First-principles data

compound; symmetry; system; method; remark; result; measured
rhombohedral Co2PCl; R3m, No. 160; -; LDA; doubtful: it relaxed to a cell whose proportions differ from the given one's by over 8%; "density of states within about 0.2 eV of the Fermi level 0.671 states/eV per atom; mean Fermi velocity 2.522 10⁵ m/s; spin polarisation near the Fermi level -36.86 %; largest spin moment on one atom 1.050 μB"; -
TiAl3O6; R3; +2.25% biaxial strain in the (0001) plane, other dimensions held; LDA; -; "density of states within about 0.2 eV of the Fermi level 0.566 states/eV per atom; spin polarisation near the Fermi level 100 %; largest spin moment on one atom 1.009 μB"; -
tetragonal SrZrO3; I4/mcm, No. 140; -0.8% axial strain in the [001] direction; PBE; -; volume 14.2 Å³/atom; unstrained SrZrO3 (Pnma): volume 13.79 Å³/atom (diffraction)
rhombohedral ordered In1.5Ga0.5S3; R3, No. 146; -3% biaxial strain parallel to (0001); PBEsol; -; mean electron effective mass 0.09 m_e; -
cubic Fe; Fm-3m, No. 225; -; SCAN; doubtful; volume 9.8 Å³/atom; volume 11.58 Å³/atom (diffraction)
trigonal VTa2CN2; P3m1, No. 156; -; PET-MAD-S 1.6 (machine-learned potential); -; volume 10.3 Å³/atom; -
monoclinic Al3P2As; Cc, No. 9; -; r2SCAN; doubtful: it includes the strain energy of another functional's geometry; formation energy -0.71 eV/atom; -
PbZn4S5; I-4m2; on the lattice of CdZn4S5; PBE; doubtful; mean electron effective mass 0.90 m_e; -
Ca2TiSnO6; Fm-3m; -; PBEsol; doubtful; mean electron effective mass 2.08 m_e; -
monoclinic Ga6PAs2Sb3; Pm, No. 6; fixed In6PAs2Sb3 cell; PBEsol; -; "mean distance to the nearest neighbour 2.634 Å; mean distance from the Ga site to its 4 nearest neighbours 2.717 Å"; -
Zn2Al5; C2/m; +3% biaxial strain in the (001) plane, other dimensions held; r2SCAN; doubtful; energy relative to the unstrained cell 16.49 meV/atom; -
orthorhombic ordered Hg0.5Zn0.5S0.5Te0.5; Pmm2, No. 25; (001) plane strained biaxially by +1.6%, remaining dimensions unchanged; Stillinger-Weber (force field); without LO-TO splitting; highest zone-center phonon frequency 406 cm-1; -
tetragonal TiNbNi4Al2; P4/mmm, No. 123; -; PET-OMat-S (machine-learned potential); -; "shear modulus (Hill average) 53.03 GPa; Young's modulus (Hill average) 144.3 GPa; elastic constant C11 261.1 GPa; elastic constant C12 97.30 GPa; elastic constant C13 155.2 GPa; elastic constant C33 211.3 GPa"; -
rhombohedral RhCo; R-3m, No. 166; -; PBEsol; -; net magnetic moment 1.04 μB/atom; -
ST12 Ge; -; -; PBE; doubtful; "mean electronic relative permittivity 37.68; long-wavelength refractive index (mean over directions) 6.139"; "Ge (Fd-3m): electronic permittivity 16.2 (300 K); Ge (amorphous): refractive index 4 (long-wavelength limit)"
monoclinic TlGaSeTe; C2, No. 5; -; rSCAN; -; computed band gap 0.32 eV; -
ScTaN2; P63/mmc; +1.5% shear strain between [0001] and [1-100]; PBEsol; -; "mean distance to the nearest neighbour 2.183 Å; shortest distance from N to its first shell of neighbours 2.178 Å; longest distance from N to its first shell of neighbours 2.214 Å"; -
tetragonal Hf2ZrO6; I4/mmm, No. 139; at 4 GPa; HSE06@PBE; -; computed band gap 5.54 eV; -
HfSe2; -; sheet, fixed TiSe2 cell; HSEsol; doubtful: this k-mesh is coarse for a metal; ionization energy 5.47 eV; -
trigonal HgO; P3_221, No. 154; +0.75% axial strain in the [1-100] direction; PBEsol+D3(BJ)-ATM; -; "energy relative to the unstrained cell 0.112 meV/atom; uniaxial stress, positive in tension 0.299 GPa"; -
cubic SrNbO3; -; -1% axial strain in the [110] direction; PET-OMAD-S (machine-learned potential); -; volume 13.0 Å³/atom; unstrained SrNbO3 (Pnma): volume 13.07 Å³/atom (diffraction)
rhombohedral ordered Na0.5Li0.5NbS3; R32, No. 155; -; PBEsol; -; formation energy -0.92 eV/atom; -
tetragonal ordered In0.5Ga0.5P0.5As0.5; P-4m2, No. 115; +0.75% biaxial strain parallel to (001); GFN1-xTB (tight binding); -; lowest optical phonon at the zone centre (negative if imaginary) 33.11 cm⁻¹; -
hexagonal AlBNP; P-6m2, No. 187; +2% biaxial strain parallel to (0001); revPBE+D3(BJ); -; computed smallest direct gap 0.432 eV; -